When kappa-phase Mo4Hf9Ge is calculated with r²SCAN, the volume is 20.1 Å³ per atom. We ran r²SCAN on VNiRh2 (R-3m) and found that its volume is 12.8 Å³ per atom. We ran r²SCAN on orthorhombic PtPdRhZr (Pmmm) and found that its volume is 15.8 Å³ per atom. When cubic SnGaCo (F-43m) is calculated with r²SCAN, the volume is 16.9 Å³ per atom. When Cs3NpF7 (Cm) is calculated with r²SCAN, the volume is 24.4 Å³ per atom. We ran r²SCAN+U+rVV10 on orthorhombic CuAg2NaCl5 (Cmc21) and found that its volume is 23.3 Å³ per atom. We ran r²SCAN on orthorhombic LaPO4 (Cmcm) and found that its volume is 14.0 Å³ per atom. Experiment gives LaPO4 (P21/c) a volume of 12.79 Å³/atom (diffraction). When hexagonal InV2C (P63/mmc) is calculated with r²SCAN, the volume is 13.2 Å³ per atom.